DFT results

bismuth orthoborate in Pnma, pressure: 3 GPa | PBE+U | volume 12.0 Å³ per atom [experiment: BiBO3 (P21/c) at ambient pressure: volume 13.07 Å³/atom (diffraction)]
NaLiS2 in P63/mmc, +2.25% biaxial strain in the (0001) plane, other dimensions held | SevenNet-l3i5+D3(BJ) (machine-learned potential) | energy relative to the unstrained cell 5.192 meV/atom | mean in-plane stress, positive in tension 1.907 GPa
tin(IV) oxide in P3221 | mBJ | mean electron effective mass 0.47 electron masses [experiment: SnO2 (P42/mnm): electron mass 0.3 m_e (density-of-states)]
MnSiCO in Cm | MACE-MPA-0 (machine-learned potential) | bulk modulus 167 GPa
beta-YPS, +0.5% strain applied along the [010] axis | DFT (PBE) | lattice constant a 6.911 Å | lattice constant b 9.110 Å | lattice constant c 4.771 Å | density 3.913 g/cm³ | mean distance to the nearest neighbour 1.756 Å | shortest distance from Y to its first shell of neighbours 2.260 Å [experiment: Y2Si2O7 (C2/m): a = 6.875, b = 8.97, c = 4.721 Å (powder diffraction, on the paper's own axes); unstrained Y2Si2O7 (keiviite, monoclinic, thortveitite group, C2/m): density 4.05 g/cm³]
Zr8Mo4CN3 in P-3m1, pressure: 8 GPa | WC | density of states within about 0.4 eV of the Fermi level 0.907 states/eV per atom
Ge2Sc2Te5 in P-3m1 | PET-OMat-S (machine-learned potential) (remark: doubtful: it includes the strain energy of another functional's geometry) | formation energy -0.66 eV per atom
FeWN2 in P-6m2 | WC (remark: doubtful: it includes the strain energy of another functional's geometry) | formation energy -0.61 eV per atom
W4Mo2Ir3Ag3 in Pm | optB88-vdW (remark: doubtful: it includes the strain energy of another functional's geometry) | formation energy 0.22 eV per atom
Ca-Mg-Pb compound CaMg2Pb in P4/mmm | DFT-LDA | density of states within about 0.2 eV of the Fermi level 0.540 states/eV per atom | mean Fermi velocity 6.614 10⁵ m/s
Zr2BiAs3S12 in Pm | DFT (r2SCAN) | density 3.142 g/cm³ | mean distance to the nearest neighbour 2.288 Å | lattice constant a 7.290 Å | lattice constant b 9.464 Å | lattice constant c 7.831 Å | β of the conventional cell 101.7 °
half-Heusler ZrPdSn, (111) in-plane biaxial strain of +1.5%, no out-of-plane cell relaxation | DFT (PBE) (remark: without LO-TO splitting) | highest zone-center phonon frequency 181 cm⁻¹